{"formula": "Au2CuSn", "sg": "R3m, rhombohedral", "xc": "r²SCAN", "density of states within about 0.2 eV of the Fermi level [states/eV per atom]": 0.322, "mean Fermi velocity [10⁵ m/s]": 10.47}
{"formula": "HfZrMoAu", "sg": "P4mm, tetragonal", "xc": "vdW-DF3-opt1", "energy of formation [eV per atom]": -0.39}
{"formula": "VTe2", "sg": "R3m", "xc": "PBEsol+DMFT", "calculated band gap [eV]": 0.00}
{"formula": "KRhO2", "sg": "P63/mmc, hexagonal", "xc": "GGA-PBEsol", "calculated smallest direct gap [eV]": 1.542}
{"formula": "GaAl2NP2", "sg": "P3m1, trigonal", "case": "under biaxial strain of +1% in the (0001) plane", "xc": "r²SCAN", "lowest optical phonon at the zone centre (negative if imaginary) [cm⁻¹]": 91.06}
{"formula": "CuGa3Bi2Se2", "sg": "P-4m2", "xc": "HSE", "energy of formation [eV per atom]": -0.26}
{"formula": "BaCaMg", "sg": "I4mm, tetragonal", "xc": "GGA-PBEsol", "lowest optical phonon at the zone centre (negative if imaginary) [cm⁻¹]": 91.29, "resistivity from phonons at 300 K (in the basal plane) [μΩ cm]": 39.41, "resistivity from phonons at 300 K (along c) [μΩ cm]": 51.78, "electron-phonon coupling constant λ": 0.326, "electrons' mean free path at 300 K [nm]": 5.566}
{"formula": "A15-type V3Ge", "case": "uniaxial [110] strain of +1.2%", "xc": "SevenNet-0 (machine-learned potential)", "volume [Å³ per atom]": 13.6, "lab value": "unstrained V3Ge (Pm-3n): volume 13.55 Å³/atom (diffraction)"}
{"formula": "CN", "sg": "Pnnm, orthorhombic", "case": "under biaxial strain of -4.5% in the (010) plane", "xc": "HSE06+BSE", "refractive index at 589 nm with excitons": 2.292, "lab value": "CN (Pbca): refractive index 1.462 (film, at 670 nm, 100 K, two-laser interferometry)"}
{"formula": "ordered Ti0.75Hf0.25", "sg": "P63/mmc, hexagonal", "xc": "HISS", "calculated band gap [eV]": 0.00}
{"formula": "SrMg2InZn", "sg": "I4mm, tetragonal", "case": "same cell size and shape as SrMg2InSn", "xc": "GGA-PBEsol", "resistivity times mean free path, ρλ (along c) [10⁻¹⁶ Ω m²]": 12.01}
{"formula": "Na2GeSeTe", "sg": "P21/m, monoclinic", "xc": "SevenNet-0 (machine-learned potential)", "volume [Å³ per atom]": 29.6}
{"formula": "Sb3AsO2S4", "sg": "Cm, monoclinic", "xc": "HSE06+D3(BJ)", "remark": "doubtful: it relaxed to a cell whose proportions differ from the given one's by over 8%", "hole mass (harmonic mean over directions) [m_e]": 1.345, "highest zone-centre vibration of the computed cell [cm⁻¹]": 687.0}
{"formula": "Mg3GeS4", "sg": "I-42m, tetragonal", "case": "same cell size and shape as Mg3GeSe4", "xc": "GGA-PBEsol", "static permittivity": 11.3}
{"formula": "MgGe2", "sg": "R-3m, rhombohedral", "xc": "HSE", "calculated band gap [eV]": 0.00}
{"formula": "MgZn4SSe4", "sg": "R3m, rhombohedral", "xc": "PET-OMat-S (machine-learned potential)", "volume [Å³ per atom]": 23.6}